When Cu3SbSe4 (Pc, #7) is calculated with HSE, the calculated band gap is 0.0 eV. Measurements on Cu3SbSe4 (I-42m) find a band gap of 0.31 eV. When Se5TeZr3 (R3, #146) (under biaxial strain of -1.5% in the (0001) plane) is calculated with r2SCAN+D3(BJ), the lattice constant a is 6.517 Å, the lattice constant c is 19.10 Å, the density is 5.646 g/cm³, the mean distance to the nearest neighbour is 2.699 Å, the shortest distance from Te to its first shell of neighbours is 2.889 Å and the longest distance from Te to its first shell of neighbours is 2.889 Å.